{"compound": "Rh", "space_group": "Fm-3m", "system": "(110) surface", "method": "r2SCAN meta-GGA", "E_vac − E_F [eV]": 4.5, "measured": "work function 4.8 eV ((110) face)"}
{"compound": "MgYbGe", "space_group": "Pnma, #62", "system": "(001) face", "method": "r2SCAN meta-GGA", "E_vac − E_F [eV]": 3.8}